BEEF-vdW gives monoclinic NiP2 a lattice constant a of 6.556 Å, a lattice constant b of 5.628 Å, a lattice constant c of 5.650 Å and a cell angle β of 119.51 degrees. In experiments on NiP2 (C2/c), a = 6.374, b = 5.616, c = 5.629 Å (single crystal, 100 K, single-crystal X-ray diffraction, on the paper's own axes). r2SCANh predicts that cubic BaZrO3 (space group Pm-3m) has a lattice constant a of 4.196 Å. When BaZrO3 (Pm-3m) is measured, a = 4.195 Å (cubic perovskite, powder, XRD Rietveld refinement). vdW-DF-cx predicts that C15 HfV2 has a lattice constant a of 7.224 Å. As measured, it has a = 7.37 Å (hydrogen-free compound). optB88-vdW predicts that 2-MnP4 (space group P-1) has a lattice constant a of 5.142 Å, a lattice constant b of 5.862 Å, a lattice constant c of 5.892 Å, a cell angle α of 107.23 degrees, a cell angle β of 115.90 degrees and a cell angle γ of 93.81 degrees. As measured, it has a = 5.861, b = 5.104, c = 5.836 Å (diffraction, on the paper's own axes). LDA gives Cs2TeI6 (space group Fm-3m) a lattice constant a of 11.341 Å. In experiments on it, a = 11.709 Å (300 K, time-of-flight neutron powder diffraction). PBE gives monoclinic Ag3VO4 (space group #15) a lattice constant a of 10.490 Å, a lattice constant b of 5.135 Å, a lattice constant c of 10.192 Å and a cell angle β of 116.42 degrees. Experimentally, it has a = 10.176, b = 4.978, c = 10.214 Å (single crystal, 100 K, single-crystal X-ray diffraction, on the paper's own axes). revPBE+D3 predicts that A15 V3Ga has a lattice constant a of 4.683 Å. Measurements on it find a = 4.818 Å. B3LYP gives tetragonal Na3MoO4Cl (space group #129) a lattice constant a of 7.544 Å and a lattice constant c of 5.389 Å. Measurements on it find a = 7.494, c = 5.341 Å (296 K, diffraction). r2SCAN+D4 predicts that antifluorite Na2Te has a lattice constant a of 7.260 Å. Experiment gives Na2Te (Fm-3m) a = 7.314 Å (antifluorite). r²SCAN predicts that tetragonal Cu3SbSe4 (space group #121) has a lattice constant a of 5.667 Å and a lattice constant c of 11.295 Å. Experimentally, it has a = 5.649, c = 11.247 Å (polycrystal, 98.1% dense, X-ray diffraction). PBEsol predicts that C16 Zr2Ni (space group #140) has a lattice constant a of 6.430 Å and a lattice constant c of 5.138 Å. In the lab, it shows a = 6.477, c = 5.241 Å. r2SCAN+D4 gives hexagonal Nd3Ni13B2 (space group #191) a lattice constant a of 4.977 Å and a lattice constant c of 10.801 Å. Experimentally, Nd3Ni13B2 (P6/mmm) has a = 5.023 Å (298 K). PBE0 gives monoclinic NbSe3 (space group #11) a lattice constant a of 10.599 Å, a lattice constant b of 3.487 Å, a lattice constant c of 15.970 Å and a cell angle β of 110.80 degrees. optB88-vdW predicts that Ni2Si (space group Pnma) has a lattice constant a of 5.090 Å, a lattice constant b of 3.722 Å and a lattice constant c of 7.042 Å. When it is measured, a = 7.061, b = 4.992, c = 3.741 Å (orthorhombic Co2Si-type, 300 K, Pbnm setting, powder x-ray diffraction, on the paper's own axes). PBE predicts that CsCl-type CsAu (space group #221) has a lattice constant a of 4.372 Å. Experiment gives it a = 4.258 Å (293 K, diffraction). revPBE+D3 predicts that α-Mn3O4 (remark: D3 may have made this false) has a lattice constant a of 5.736 Å and a lattice constant c of 9.476 Å. When it is measured, a = 5.75, c = 9.42 Å (tetragonal).